ordered Hf$_{0.25}$Ti$_{0.75}$Si in Pm, uniaxial strain ε = -1.5% along [100] by PET-OMat-S (machine-learned potential) -> mean atomic volume 15.4 Å3/atom
Zn3Ge3P4F4 in Imm2, at 6 GPa by PET-OMAD-S (machine-learned potential) -> mean atomic volume 14.6 Å3/atom
wurtzite ZnS by DFT (r2SCAN) -> mean atomic volume 19.6 Å3/atom [lab value: volume = 19.81 Å³/atom (diffraction)]
SnAg$_3$ in P-6m2, pressurized to 7.5 GPa by DFT (LDA) -> mean atomic volume 17.0 Å3/atom [lab value: SnAg3 (Pmmn) at ambient pressure: volume = 18.49 Å³/atom (diffraction)]
SnO$_2$ in I-4 by DFT (PBE) -> mean atomic volume 24.1 Å3/atom [lab value: SnO2 (P42/mnm): volume = 11.92 Å³/atom (diffraction)]
TiAl$_2$SrO$_6$ in P4/mmm by DFT (PBEsol) -> mean atomic volume 9.8 Å3/atom
Al$_3$LaC$_3$ in P6$_3$/mmc, +2.4% (0001) biaxial strain by DFT (PBEsol) -> mean atomic volume 13.8 Å3/atom
AlGa$_3$P$_2$As$_2$ in Amm2, uniaxial strain ε = +1.2% along [010] by DFT (PBE) -> mean atomic volume 22.4 Å3/atom
Cu$_6$NiPt in P4/mmm, +4.5% (001) biaxial strain by EAM (force field) -> mean atomic volume 12.0 Å3/atom
CoLiF$_4$ in P2$_1$/c by DFT (PBE) -> mean atomic volume 11.2 Å3/atom [lab value: volume = 10.65 Å³/atom (diffraction)]
Al2CoCu in P4/mmm, +1.6% uniaxial strain along [110] by MACE-MPA-0 (machine-learned potential) -> mean atomic volume 12.4 Å3/atom
NbTa$_2$TiO$_8$ in Immm by DFT (PBEsol) -> mean atomic volume 11.4 Å3/atom
Ni3Pb2S2 in R-3m, -1% biaxial strain in the (0001) plane by AM05+U -> mean atomic volume 16.0 Å3/atom [lab value: unstrained Ni3Pb2S2 (R-3m): volume = 17.51 Å³/atom (diffraction)]
Ba2AuSbS4 in Pmmm, at 1.5 GPa by r²SCAN+D3(BJ) -> mean atomic volume 27.3 Å3/atom
Ga$_3$As$_2$P in P3m1 by DFT (LDA) -> mean atomic volume 21.2 Å3/atom
SnTiSr$_2$O$_6$ in P4/mmm, pressurized to 4 GPa by PET-MAD-S 1.6+D3(BJ) (machine-learned potential) -> mean atomic volume 12.3 Å3/atom
AlCoRuTa in P4mm, +1.5% (001) biaxial strain by DFT (PBE) -> mean atomic volume 14.2 Å3/atom
W3MoS2Se6 in P3m1, -3% uniaxial strain along [1-100] by PBE+D3(BJ) -> mean atomic volume 18.8 Å3/atom
V$_7$Ta$_3$Ge$_6$ in P-62m, +1.5% (10-10) biaxial strain by DFT (PBEsol) -> mean atomic volume 14.7 Å3/atom
In$_6$As$_5$Sb in Pm by PET-MAD-S 1.6 (machine-learned potential) -> mean atomic volume 29.4 Å3/atom
AlIn$_4$P$_4$As in Imm2 by SCAN -> mean atomic volume 24.9 Å3/atom
TiPbO$_3$ in R3m by SevenNet-l3i5 (machine-learned potential) -> mean atomic volume 13.0 Å3/atom [lab value: TiPbO3 (P4mm): volume = 12.66 Å³/atom (90 K, diffraction)]
ordered Sn$_{0.75}$Si$_{0.25}$C in P-43m by TPSS -> mean atomic volume 14.7 Å3/atom
PHF$_2$ in P2$_1$2$_1$2$_1$ by PET-OMat-S+D3(BJ) (machine-learned potential) -> mean atomic volume 12.9 Å3/atom
AlYO$_3$ in R32 by DFT (PBEsol) -> mean atomic volume 11.3 Å3/atom [lab value: AlYO3 (P63/mmc): volume = 12.34 Å³/atom (diffraction)]
SnTiBa$_2$O$_6$ in Fm-3m by DFT (PBE) -> mean atomic volume 13.9 Å3/atom
Pd$_5$B in I4/mmm by DFT (PBE) -> mean atomic volume 14.3 Å3/atom
Sb₂TiAlO₆ in Pmm2, no. 25 by DFT (PBEsol) -> mean atomic volume 12.1 Å3/atom
AlBN2 in P3m1, -3.6% biaxial strain in the (0001) plane by LAK -> mean atomic volume 7.8 Å3/atom
Al$_5$InN$_3$As$_3$ in P3m1 by PET-OMAD-S (machine-learned potential) -> mean atomic volume 16.3 Å3/atom
W2SSe3 in P-3m1, at 0.5 GPa by PBE+D3(BJ) -> mean atomic volume 19.0 Å3/atom
ordered Ta$_{0.75}$Nb$_{0.25}$C in Pmm2 by DFT (PBE) -> mean atomic volume 11.6 Å3/atom